According to r2SCAN+rVV10, B<sub>2</sub>CaGe<sub>2</sub>O<sub>8</sub> in P-1 has a V/N of 9.1 Å³ per atom.
At the r2SCAN+rVV10 level, La<sub>5</sub>Sn<sub>2</sub>Tc in Ibam shows a V/N of 31.1 Å³ per atom.
At the r2SCAN+rVV10 level, InSb2S4I in C2/m shows a V/N of 25.5 Å³ per atom.
According to r2SCAN, CaO<sub>4</sub>Sn<sub>3</sub> in P-62c has a V/N of 17.2 Å³ per atom.
At the rev-vdW-DF2 level, Br<sub>32</sub>CaGa<sub>8</sub>Ge<sub>3</sub> in C2/m shows a V/N of 32.6 Å³ per atom.
According to r2SCAN+rVV10, ScTa3O9 in P21/m has a V/N of 11.6 Å³ per atom.
At the r2SCAN+rVV10 level, LiSn2Se3 in Immm shows a V/N of 23.7 Å³ per atom.
According to r2SCANh, α-O<sub>6</sub>SrTa<sub>2</sub> has a V/N of 13.1 Å³ per atom. Experimentally, O6SrTa2 (Pnma) has a volume of 13.12 Å³/atom (diffraction).
According to r2SCAN+U, Ba<sub>7</sub>CoCu<sub>24</sub>O<sub>32</sub> in Fmm2 has a V/N of 14.6 Å³ per atom.
According to HSE06, CaGe4O9 in P321 has a V/N of 12.3 Å³ per atom.
According to HSE06, I<sub>2</sub>O<sub>6</sub>Zn in P2<sub>1</sub> has a V/N of 15.4 Å³ per atom.
According to r2SCAN+rVV10, layered perovskite F<sub>4</sub>MgRb<sub>2</sub> has a V/N of 15.9 Å³ per atom.